Computed values

* spinel ZnFe2O4 in No. 227: r2SCAN (remark: with HSE06's ε∞) NAC-corrected ω_max at Γ 656 cm^-1
* L12 PdAu3: B3LYP lattice parameter a 4.164 angstrom
* Mg3Al2Si3O12 in No. 230: HSE06+D3 (remark: the highest polar mode's) transverse optical phonon frequency at the Γ point 1003 cm^-1
* γ-LiAlO2: PBE0 formation energy per atom -2.9 eV atom⁻¹; vs lab value: formation enthalpy -1188.7 kJ/mol (γ, 298.15 K, solution calorimetry)
* KTaO3 in No. 221: r2SCANh ε∞ 4.61; vs lab value: electronic permittivity 4.3 (single crystal, infrared reflectivity)
* orthorhombic ZnGeN2 in No. 33: OFR2 formation energy per atom -0.3 eV atom⁻¹
* cubic Laves phase LaAl2: r2SCAN bulk modulus K 70 GPa; vs lab value: bulk modulus 69 GPa
* diaspore (AlO(OH)): revPBE+D3 elastic modulus C33 269 GPa, elastic modulus C44 93.7 GPa, elastic modulus C66 127 GPa
* half-Heusler HfCoSb: BLYP formation energy per atom -0.6 eV atom⁻¹
* Sc5Si3 in P63/mcm: AM05 lattice parameter a 7.828 angstrom, c 5.742 angstrom; vs lab value: a = 7.861, c = 5.812 Å (cell quoted from ICSD entry 23932)
* K2WO4 in C2/m: r2SCAN0 computed energy gap 7.3 eV
* Ba3Zr2S7 in No. 136: BEEF-vdW formation energy per atom -2.0 eV atom⁻¹
* orthorhombic LaFeO3 in No. 62, on the r2SCAN+U structure: PBEsol-1/2 computed minimum direct band gap 1.73 eV
* rocksalt SrSe in No. 225: AM05 atomic volume 30 A^3/atom; vs lab value: volume 30.23 Å³/atom (diffraction)
* PbVO2(SeO3)F in No. 61: PBE+D3 lattice parameter a 8.176 angstrom, unit-cell parameter b 13.043 angstrom, c 9.883 angstrom; vs lab value: a = 8.147, b = 13.026, c = 9.812 Å (293 K, diffraction, on the paper's own axes)
* NaCl-type AgF, on the r2SCAN structure: HSE06 with spin-orbit coupling computed minimum direct band gap 2.91 eV; vs lab value: smallest direct gap 4.63 eV (single crystal, direct transition at zone centre)
* rhombohedral Bi2Te3: AM05 (remark: it relaxed far from the starting structure) formation energy per atom -0.2 eV atom⁻¹; vs lab value: formation enthalpy -77.4 kJ/mol (298 K)
* delta-Y2S3, on the r2SCAN structure: DD-r2SCANH with spin-orbit coupling computed energy gap 2.8 eV; vs lab value: band gap 2.58 eV (monoclinic)
* MnNb2O6 in Pbcn: r2SCAN0 computed energy gap 5.0 eV
* zinc-blende CdTe in F-43m: r2SCAN bulk modulus K 40 GPa; vs lab value: bulk modulus 42.9 GPa
* cubic Laves phase HoRh2: revPBE+D3 lattice parameter a 7.413 angstrom; vs lab value: a = 7.426 Å (C15 Cu2Mg type)
* NaCeP2Se6 in No. 14: MS2 computed energy gap 1.0 eV
* cubic CaZrO3: revPBE+D3 atomic volume 14 A^3/atom; vs lab value: volume 12.99 Å³/atom (diffraction)
* SrGeO3 in Pm-3m: SCAN elastic modulus C33 324 GPa, elastic modulus C44 161 GPa, elastic modulus C66 161 GPa